| formula | symmetry | case | experiment | theory | remark | result |
|---|---|---|---|---|---|---|
| rock salt indium monoarsenide | Fm-3m | -4.5% axial strain in the [110] direction | - | GFN1-xTB (tight binding) | - | lowest q = 0 optical phonon frequency ν_opt (minus sign if imaginary) 196.3 cm^-1 |
| Ti2Fe3Si | P-3m1 | - | - | LDA | - | transverse acoustic velocity vT in polycrystalline form 4.487 km s⁻¹; elastic Debye temperature θD 662.4 K |
| Zr4CuGa | I422 | - | - | PBEsol | - | average volume per atom 19 A^3/atom |
| AuNi5 | P4/mmm | - | - | BEEF-vdW | - | density of states within about 0.2 eV of the Fermi energy 1.593 states/eV per atom; near-EF spin polarization -78.94 %; isotropic shear modulus μ (Hill approximation) 58.19 GPa; Hill-averaged Young's modulus 155.9 GPa; c11 243.1 GPa; c12 110.0 GPa |
| VMgO2 | C2/m | +1% axial strain in the [100] direction | - | LC-ωPBE | - | highest Gamma-point phonon wavenumber of the calculated cell 581.6 cm^-1; highest spin magnetic moment among all atomic sites 2.388 Bohr magnetons; energy difference ΔE with respect to the unstrained lattice 0.796 meV/atom; uniaxial stress (+ tensile, − compressive) 2.638 GPa |
| Sc2Ca2O5 | P4/mmm | - | - | B3LYP | - | calculated minimum direct band gap 4.192 eV |
| w-boron nitride | P63mc | - | BN (hexagonal, P63/mmc): highest zone-centre phonon 1370 cm⁻¹ (Lorentz oscillator parameters from literature infrared data) | r²SCAN | without LO-TO splitting | highest Γ-point phonon frequency 1143 cm^-1 |
| Al2GaInN4 | R3m | -1.2% (0001) biaxial strain | - | PBE0 | - | calculated electronic band gap 2.9 eV |
| ZnSrC2O6 | R-3 | +0.75% (10-10) biaxial strain | - | BEEF-vdW | - | energy difference ΔE with respect to the unstrained lattice 0.311 meV/atom; mean in-plane stress (negative in compression) 0.804 GPa |
| Zr2ZnN | R-3m | - | - | HSE06 | - | lowest q = 0 optical phonon frequency ν_opt (minus sign if imaginary) 122.3 cm^-1 |
| Sc3WRu4 | P4/mmm | - | - | LDA (VWN) | - | density of states within about 0.2 eV of the Fermi energy 0.462 states/eV per atom |
| CdRb2GeS4 | I-4 | - | - | PBEsol | - | c13 19.79 GPa; c33 25.45 GPa; c44 11.42 GPa; isotropic Poisson ratio (VRH) 0.373; polycrystalline P-wave velocity 3.232 km s⁻¹; transverse acoustic velocity vT in polycrystalline form 1.455 km s⁻¹ |
| Cu4PtSr | P-6m2 | - | - | HISS+SOC | - | average volume per atom 17 A^3/atom |
| Mg2ZnN2 | I4/mmm | -1% uniaxial strain along [100] | - | r²SCAN | - | directionally averaged lattice thermal conductivity κL at 300 K 18.27 W/m-K; in-plane (⊥ c) lattice thermal conductivity at 300 K 17.05 W/m-K; κph ∥ c at 300 K 20.71 W/m-K; isotropic average of the lattice thermal conductivity tensor at 300 K in the absence of isotopic disorder 19.60 W/m-K |
| Al4SiGe3P4 | Cm | +1% biaxial strain in the (001) plane | - | r²SCAN | - | calculated electronic band gap 0.8 eV |
| Cs3FrBr4 | Cmmm | -1.5% (010) biaxial strain | - | PET-MAD-S 1.6+D3(BJ) (machine-learned potential) | - | average volume per atom 47 A^3/atom |
| Ru2LaSiP | I4mm | - | - | r²SCAN | - | ρλ along the c-axis 10.09 10⁻¹⁶ Ω m² |
| NiPtMo2 | Pmm2 | - | - | LDA | doubtful: it includes the strain energy of another functional's geometry | ΔEf -0.2 eV atom⁻¹ |
| In3Al2P4Sb | R3m | - | - | r²SCAN | without LO-TO splitting | highest Γ-point phonon frequency 433 cm^-1 |
| InCd3 | Pm-3m | - | - | HSE06 | - | density of states within about 0.2 eV of the Fermi energy 0.279 states/eV per atom; avg. Fermi velocity vF 15.10 10⁵ m/s |
| In3CuLu | I4mm | - | - | HSE06 | - | density of states within about 0.2 eV of the Fermi energy 0.192 states/eV per atom |
| AuRu2Hf3 | P4/mmm | - | - | MACE-MPA-0 (machine-learned potential) | - | isotropic shear modulus μ (Hill approximation) 52.08 GPa; Hill-averaged Young's modulus 140.8 GPa; c11 250.7 GPa; c12 98.00 GPa; c13 135.9 GPa; c33 189.9 GPa |
| CuAgHf | I4mm | - | - | r²SCAN | - | crystallographic density Dx 11.64 g/cm3; average nearest-neighbor distance ⟨dNN⟩ 2.745 Å; cell parameter a 3.371 Å; c 8.784 Å; mean bond length between the Hf site and its 10 nearest neighbours 2.839 Å |
| MgGeN2 (magnesium germanium nitride) | I-42d | - | - | MACE-MPA-0 (machine-learned potential) | - | c44 134.5 GPa; isotropic Poisson ratio (VRH) 0.271; polycrystalline P-wave velocity 7.683 km s⁻¹; transverse acoustic velocity vT in polycrystalline form 4.304 km s⁻¹; elastic Debye temperature θD 620.3 K |
| AlPt | C2/m | - | AlPt (P213): formation enthalpy -47.95 kcal/mol (298 K) | optB86b-vdW | doubtful: it includes the strain energy of another functional's geometry | ΔEf -1.0 eV atom⁻¹ |
| SnCu2GeO6 | Pmm2 | - | - | PBEsol+SOC | not the ground state | density of states within about 0.4 eV of the Fermi energy 0.254 states/eV per atom; highest spin magnetic moment among all atomic sites 0.504 Bohr magnetons; largest magnitude of the atomic orbital moment μL 0.046 Bohr magnetons |
| SrPbTi2SnO8 | Cm | - | - | PBEsol | - | lowest q = 0 optical phonon frequency ν_opt (minus sign if imaginary) 60.64 cm^-1; average high-frequency dielectric constant 5.087; n_avg (long-wavelength limit, mean over directions) 2.256 |
| ordered CdS0.25Te0.75 | Pmn21 | - | - | Stillinger-Weber (force field) | - | average volume per atom 31 A^3/atom |
| rock-salt NaBr | Fm-3m | - | volume 26.64 Å³/atom (diffraction) | PET-MAD-S 1.6 (machine-learned potential) | - | average volume per atom 26 A^3/atom |
| ordered Sn0.25Si0.25Ge0.5 | P-4m2 | -0.75% (001) biaxial strain | - | PBEsol | - | calculated electronic band gap 0.0 eV |
| V3TiC2P2 | P3m1 | - | - | r²SCAN | - | bulk resistivity at room temperature 26 micro-ohm cm |
| WPt2Cu | P4/mmm | -1.5% biaxial strain in the (100) plane | - | HISS+SOC | - | calculated electronic band gap 0.0 eV |